DFT results

[SevenNet-0 (machine-learned potential)] InScSi2O7 (space group C2, No. 5) (remark: without LO-TO splitting): ω_max(Γ) = 1106 cm-1
[PET-OMAD-S (machine-learned potential)] fluorite-type scandium dihydride (space group Fm-3m, No. 225) (remark: without LO-TO splitting): ω_max(Γ) = 1191 cm-1
[PBE+D3(BJ)] Al2SeS (space group P-3m1), on the lattice of Ga2SeS (remark: without LO-TO splitting): ω_max(Γ) = 474 cm-1
[PBEsol] PbGeC2 (space group P-4m2, No. 115) (remark: without LO-TO splitting): ω_max(Γ) = 633 cm-1
[PBEsol] LaYTa2O8 (space group C2) (remark: without LO-TO splitting): ω_max(Γ) = 796 cm-1
[PET-OMat-S (machine-learned potential)] MgCdSSe (space group R3m, No. 160), uniaxial [0001] strain of +2.4% (remark: without LO-TO splitting): ω_max(Γ) = 311 cm-1
[PBE] SrHg (space group Pm-3m, No. 221) (remark: without LO-TO splitting): ω_max(Γ) = 82 cm-1
[r2SCAN] PbI2, sheet (remark: without LO-TO splitting): ω_max(Γ) = 121 cm-1
[MACE-MPA-0 (machine-learned potential)] Zn3SSeTe (space group P3m1, No. 156) (remark: without LO-TO splitting): ω_max(Γ) = 282 cm-1
[PBEsol] WMo3 (space group Cmmm, No. 65), uniaxial [010] strain of -1.5% (remark: without LO-TO splitting): ω_max(Γ) = 265 cm-1
[PET-MAD-S 1.6+D3(BJ) (machine-learned potential)] Ga4TeSe2S (space group P3m1), -3% biaxial strain in the (0001) plane (remark: without LO-TO splitting): ω_max(Γ) = 343 cm-1
[PET-MAD-S 1.6 (machine-learned potential)] MgZnO2 (space group P-4m2, No. 115), (001) biaxial strain, ε = +0.5% (remark: without LO-TO splitting): ω_max(Γ) = 544 cm-1
[Tersoff (force field)] SC16 gallium arsenide (space group Pa-3, No. 205), 4 GPa (remark: doubtful: the result may have an error that comes from the set-up or the analysis; without LO-TO splitting): ω_max(Γ) = 408 cm-1; vs measured: GaAs (F-43m) at ambient pressure: highest zone-centre phonon 269.1 cm⁻¹ (polycrystal, 295 K, micro-Raman)
[PET-OMat-S (machine-learned potential)] GaAl2P3 (space group Imm2, No. 44), constrained to the GaAl2As3 lattice (remark: without LO-TO splitting): ω_max(Γ) = 369 cm-1
[MACE-MPA-0+D3(BJ) (machine-learned potential)] RbNaO8I2 (space group R3m) (remark: doubtful: it relaxed to a cell whose proportions differ from the given one's by over 8%; without LO-TO splitting): ω_max(Γ) = 835 cm-1
[PBEsol] orthorhombic sodium tantalate (space group Pnma, No. 62), 2 GPa (remark: without LO-TO splitting): ω_max(Γ) = 945 cm-1